First-principles data

According to r²SCAN, As1 La8 Si5 in I-4, #82 has a D(E) averaged from about 0.4 eV below to about 0.4 eV above E_F of 0.624 states/eV per atom. According to r²SCAN+rVV10, Mn1 Ni2 in I41/amd, #141 has a D(E) averaged from about 0.4 eV below to about 0.4 eV above E_F of 0.655 states/eV per atom, a spin polarization near the Fermi level of -21.65 % and a maximum site-projected spin moment of 3.624 μ_B. At the AM05 level, Fe substituting for Co in TiIrCo4 in F-43m (1 in 16) shows a D(E) averaged from about 0.4 eV below to about 0.4 eV above E_F of 1.244 states/eV per atom, a spin polarization near the Fermi level of -52.24 %, a cell spin magnetic moment of 24.65 μ_B and a maximum site-projected spin moment of 2.354 μ_B. According to OFR2, Co substituting for Pd in L12 TiPd3 in Pm-3m (1 in 24) (remark: doubtful) has a D(E) averaged from about 0.4 eV below to about 0.4 eV above E_F of 0.332 states/eV per atom. At the r²SCAN level, Ca-site Mg (7-fold site) in Ca5 Ir3 O12 in P-62m, #189 (1 of 10 replaced) shows a D(E) averaged from about 0.4 eV below to about 0.4 eV above E_F of 0.500 states/eV per atom. According to r²SCAN+SOC, Ge-site Si in Ag1 Ge1 Mg2 Te4 in I-42m, #121 (1 of 5 replaced) has a D(E) averaged from about 0.4 eV below to about 0.4 eV above E_F of 0.246 states/eV per atom. According to r²SCAN+D3(BJ), a neutral O vacancy in RbO8 in P4/mmm (36-atom cell) has a D(E) averaged from about 0.4 eV below to about 0.4 eV above E_F of 0.358 states/eV per atom. According to PBEsol+U, Ti-site Bi in Ba3 O9 Sc1 Ti2 in P-3m1, #164 (1 of 4 replaced) has a D(E) averaged from about 0.4 eV below to about 0.4 eV above E_F of 0.392 states/eV per atom, a spin polarization near the Fermi level of -14.80 %, a cell spin magnetic moment of 0.776 μ_B and a maximum site-projected spin moment of 0.129 μ_B. At the r²SCAN level, D019 Fe3Ga in P63/mmc shows a D(E) averaged from about 0.4 eV below to about 0.4 eV above E_F of 0.562 states/eV per atom, a spin polarization near the Fermi level of -41.09 % and a maximum site-projected spin moment of 2.494 μ_B. When Fe3Ga (Fm-3m) is measured, the ordered moment is 1.7 μB (for Fe). According to r²SCAN, Cr3 Se5 Tl1 in P-1, #2 has a D(E) averaged from about 0.4 eV below to about 0.4 eV above E_F of 0.096 states/eV per atom, a spin polarization near the Fermi level of 96.03 % and a maximum site-projected spin moment of 3.129 μ_B. At the LDA level, a neutral missing Sc atom (next to 12 Al, 1 Hf and 3 Sc) in Al8 Hf1 Sc3 in P3m1, #156 (supercell of 36 atoms) shows a D(E) averaged from about 0.4 eV below to about 0.4 eV above E_F of 0.559 states/eV per atom. According to TM, Pd-site Pt in Mn3 Nb2 Pd1 in P63/mmc, #194 (1 of 6 replaced) has a D(E) averaged from about 0.4 eV below to about 0.4 eV above E_F of 0.966 states/eV per atom.